DFT results

TiNiAl₂ (11-20) surface (space group P3m1), d_slab = 5.6 Å by HISS -> workfunction 3.74 eV
D019 WIr₃ (10-10) surface, d_slab = 19.0 Å by hybrid DFT (HSE06) -> workfunction 5.12 eV
W₆Mo (100) surface (space group I4/mmm), d_slab = 7.9 Å by DFT (PBEsol) (remark: doubtful: this method may have relaxed the cell to another structure than the given one) -> workfunction 4.20 eV
Cu₂VS₄, two-dimensional crystal by DFT (PBEsol) -> workfunction 5.94 eV
Mg₂CuAl, (0001)-oriented film, film thickness ~13 Å, plane indexed on the ordered lattice, Ca replacing the outermost Mg atoms by DFT (r2SCAN) -> workfunction 2.78 eV
MoPd3 (space group R-3m), (11-20) surface, 4.1 Å film by hybrid DFT (HSE06) -> workfunction 4.51 eV
ScZrInGa (110) surface (space group P4mm), d_slab = 8.7 Å by TASK -> workfunction 3.35 eV
HfTi₂C₃ (100) surface (space group I4/mmm), d_slab = 9.4 Å by HSEsol -> workfunction 3.63 eV
RhNiSi₄ (11-20) surface (space group R-3m), d_slab = 7.8 Å by OFR2 -> workfunction 4.88 eV
Ag3In (space group P63/mmc), (10-10) surface, 10.2 Å film by DFT (LDA) -> workfunction 4.62 eV
TiMo₂RuN₄ (11-20) surface (space group P-3m1), d_slab = 4.3 Å by DFT (r2SCAN) -> workfunction 3.89 eV
YSc2Te4, (001) film, about 13 Å thick (on the ordered crystal's own axes) by DFT (PBEsol) -> workfunction 4.77 eV
TaRuRhGa (100) surface (space group I-4m2), d_slab = 6.2 Å by HISS -> workfunction 4.68 eV
L12 PtNi₃ (311) surface, d_slab = 5.4 Å by HISS -> workfunction 4.49 eV
tetragonal BaFe₂As₂ (101) surface (space group I4/mmm), d_slab = 3.7 Å by DFT (PBEsol) -> workfunction 4.16 eV; vs expt.: BaFe2As2 (122-type iron arsenide, I4/mmm): work function = 1.8 eV ((001) face, photoemission spectroscopy)
TaSnSe2 (space group P63/mmc), (11-20) surface, 6.8 Å film by v2-sregTM (remark: doubtful) -> workfunction 4.37 eV